zinc-blende gallium(III) antimonide, 2 GPa
functional: PBEsol
remark: without LO-TO splitting
highest optical phonon frequency at Γ: 232 cm⁻¹
experiment: GaSb (F-43m): highest zone-centre phonon = 226 cm⁻¹ (by Raman scattering, on a bulk sample)

Ti3Ge (space group No. 139)
functional: PET-OMat-S (machine-learned potential)
VRH shear modulus G: 50.28 GPa
E_VRH: 131.4 GPa
elastic stiffness coefficient c11: 149.9 GPa
elastic stiffness coefficient c12: 100.9 GPa
elastic stiffness coefficient c13: 92.64 GPa
elastic stiffness coefficient c33: 150.6 GPa

Ga4Ti2Lu (space group No. 139), under uniaxial strain of +1.2% in the [001] direction
functional: HSE06
remark: without LO-TO splitting
highest optical phonon frequency at Γ: 291 cm⁻¹

Rb2CdF2Cl2 (space group I4/mmm), at 3 GPa
functional: PBEsol
static dielectric constant ε_0: 6

SnTi3 (space group No. 221)
functional: HISS
volume: 18 Å³/atom

Ag2NaCl3 (space group No. 139)
functional: HSE06
elastic stiffness coefficient c13: 27.64 GPa
elastic stiffness coefficient c33: 54.36 GPa
elastic stiffness coefficient c44: 9.66 GPa
ν_VRH: 0.363
v_L (polycrystal): 3.410 km s⁻¹
transverse wave speed c_T in a polycrystalline solid: 1.582 km s⁻¹

ordered Sc0.5Ga0.25Al0.25N (space group No. 123), 3 GPa
functional: HSE06
theoretical band gap: 1.6 eV

ordered FeSi0.25Ge0.75 (space group No. 229)
functional: TPSS
formation energy per atom: -0.2 eV/atom

In4NP2As (space group No. 160)
functional: HSE06
theoretical band gap: 0.0 eV

Al3In3NP5 (space group No. 156), 1.5 GPa
functional: HSE06
volume: 21 Å³/atom

VRbI3 (space group No. 194)
functional: r2SCAN
remark: not the ground state; without LO-TO splitting
highest optical phonon frequency at Γ: 228 cm⁻¹

ScTe (scandium monotelluride) (space group No. 129)
functional: PBEsol
room-temperature resistivity: 37 μΩ-cm

Zn2MgSrGe2 (space group No. 164)
functional: PBEsol
elastic stiffness coefficient c33: 59.18 GPa
elastic stiffness coefficient c44: 31.52 GPa
ν_VRH: 0.280
v_L (polycrystal): 4.206 km s⁻¹
transverse wave speed c_T in a polycrystalline solid: 2.325 km s⁻¹
Debye temperature from elastic wave velocities: 283.3 K

Co2Yb (space group No. 141)
functional: r2SCAN
magnetization M: 1.0 μ_B/atom

ReRb2CsO4 (space group No. 82)
functional: PBEsol
lowest zone-center optical phonon frequency (negative if imaginary): 50.46 cm⁻¹

ordered Sn0.75Ge0.25S0.5Se1.5 (space group No. 156)
functional: rVV10
lowest zone-center optical phonon frequency (negative if imaginary): 15.90 cm⁻¹

ordered In0.8Ga0.2P0.8Sb0.2 (space group No. 44), 1.5 GPa
functional: r2SCAN
remark: without LO-TO splitting
highest optical phonon frequency at Γ: 340 cm⁻¹

Cs2GeP2 (space group No. 72)
functional: PET-MAD-S 1.6 (machine-learned potential)
remark: without LO-TO splitting
highest optical phonon frequency at Γ: 354 cm⁻¹

CrRbF6 (space group No. 148)
functional: HSEsol
maximum spin magnetic moment on a single atom: 0.886 Bohr magnetons

V3B4 (space group No. 71), constrained to the Ti3B4 lattice
functional: PBEsol
room-temperature resistivity: 18 μΩ-cm

PtRhHf (space group No. 194)
functional: PBEsol
DOS near E_F (about ±0.2 eV): 0.590 states/eV per atom
VRH shear modulus G: 55.54 GPa
E_VRH: 154.0 GPa
elastic stiffness coefficient c11: 345.6 GPa
elastic stiffness coefficient c12: 209.6 GPa
elastic stiffness coefficient c13: 129.5 GPa

Ga7P5Sb2 (space group No. 160)
functional: PBEsol
VRH shear modulus G: 39.98 GPa
E_VRH: 100.8 GPa
elastic stiffness coefficient c11: 126.7 GPa
elastic stiffness coefficient c12: 46.83 GPa
elastic stiffness coefficient c13: 35.01 GPa
elastic stiffness coefficient c33: 146.8 GPa

Cr2Nb (space group No. 141)
functional: HSE06
theoretical band gap: 0.0 eV

2H-CuScO2 (space group No. 194)
functional: HSE12
theoretical band gap: 4.1 eV
experiment: CuScO2 (phase not stated): optical gap = 3.3 eV